Ca(NH3)2(BH4)2 (calcium borohydride diammoniate) (Pbcn) by r²SCAN+rVV10 (remark: without LO-TO splitting) -> highest zone-center phonon 3543 cm⁻¹
magnesium cobalt vanadium oxide Mg14CoVO16 (P4/mmm) by r²SCAN+U (remark: without LO-TO splitting) -> highest zone-center phonon 636 cm⁻¹
calcium magnesium manganese selenide CaMg2MnSe4 (I4/mmm) by r²SCAN (remark: without LO-TO splitting) -> highest zone-center phonon 260 cm⁻¹
ternary skutterudite Ge3Ir2S3 (R-3) by r²SCAN (remark: without LO-TO splitting) -> highest zone-center phonon 384 cm⁻¹
zircon-type lutetium orthovanadate by r²SCAN (remark: without LO-TO splitting) -> highest zone-center phonon 922 cm⁻¹; vs experimental value: highest zone-centre phonon = 900 cm⁻¹ (single crystal, polarized micro-Raman spectroscopy)
Ba2PCl (R-3m) by r²SCAN+rVV10 (remark: without LO-TO splitting) -> highest zone-center phonon 226 cm⁻¹
calcium manganese phosphide Ca5MnP4 (Cm) by r²SCAN (remark: without LO-TO splitting) -> highest zone-center phonon 354 cm⁻¹
bismuth magnesium chromium oxide Bi2MgCrO6 (P-1) by r²SCAN+U (remark: has imaginary modes; without LO-TO splitting) -> highest zone-center phonon 662 cm⁻¹
RbBi2 (Fd-3m) by r²SCAN+rVV10 (remark: without LO-TO splitting) -> highest zone-center phonon 81 cm⁻¹
CuCrSe2 (copper chromium diselenide) (R3m) by r²SCAN (remark: without LO-TO splitting) -> highest zone-center phonon 288 cm⁻¹
K(HF)(H2PO4) (P21/c) by r²SCAN (remark: without LO-TO splitting) -> highest zone-center phonon 3035 cm⁻¹
scandium titanium oxide Sc4Ti3O12 (P1) by r²SCAN (remark: without LO-TO splitting) -> highest zone-center phonon 774 cm⁻¹
Y3O2F5 (Pnma) by r²SCAN (remark: without LO-TO splitting) -> highest zone-center phonon 593 cm⁻¹
cesium lutetium chloride Cs3Lu2Cl9 (R-3c) by r²SCAN+rVV10 (remark: without LO-TO splitting) -> highest zone-center phonon 297 cm⁻¹
strontium scandium chromium oxide Sr3ScCrO6 (R-3c) by r²SCAN+U (remark: without LO-TO splitting) -> highest zone-center phonon 621 cm⁻¹
Ba2ZnTeO6 (R-3m) by r²SCAN (remark: has imaginary modes; without LO-TO splitting) -> highest zone-center phonon 743 cm⁻¹
K6HgSe4 (P63mc) by r²SCAN+rVV10 (remark: without LO-TO splitting) -> highest zone-center phonon 169 cm⁻¹
KSbO3 (potassium metaantimonate) (Fd-3m) by r²SCAN (remark: without LO-TO splitting) -> highest zone-center phonon 775 cm⁻¹
RbSbF6 (rubidium hexafluoroantimonate) (R-3) by r²SCAN (remark: without LO-TO splitting) -> highest zone-center phonon 638 cm⁻¹
KCrO3Cl (potassium chlorochromate) (P2_1/c) by r²SCAN (remark: without LO-TO splitting) -> highest zone-center phonon 1027 cm⁻¹
ScSbS3 (P2_1/m) by r²SCAN+rVV10 (remark: without LO-TO splitting) -> highest zone-center phonon 331 cm⁻¹
Gd2GeCl2 (P-3m1) by r²SCAN+rVV10 (remark: without LO-TO splitting) -> highest zone-center phonon 223 cm⁻¹
palladium tin sulfide PdSn4S3 (Pm) by r²SCAN+rVV10 (remark: has imaginary modes; without LO-TO splitting) -> highest zone-center phonon 263 cm⁻¹
HgO (P3221) by r²SCAN+rVV10 (remark: without LO-TO splitting) -> highest zone-center phonon 586 cm⁻¹